Calculated properties

Crystal; Symmetry; Theory; Result; measured
NbS (niobium(II) sulfide); P6̄m2; GGA-PBE; V/N 15.7 A^3/atom; volume = 15.55 Å³/atom (diffraction)
Lu₃LiO₅; P1̄; r²SCAN; "density 8.75 g/cm^3; energy relative to competing phases 62 meV/atom; E_coh 6.69 eV/atom"; -
vacancy-ordered double perovskite cesium hexabromopalladate; Fm3̄m; an optimally tuned hybrid with spin-orbit coupling; computed Eg 2.63 eV; band gap = 1.6 eV (vacancy-ordered perovskite, direct)
GaBiO₃; Pc; HSE06+D3; heat of formation -1.59 eV/atom; -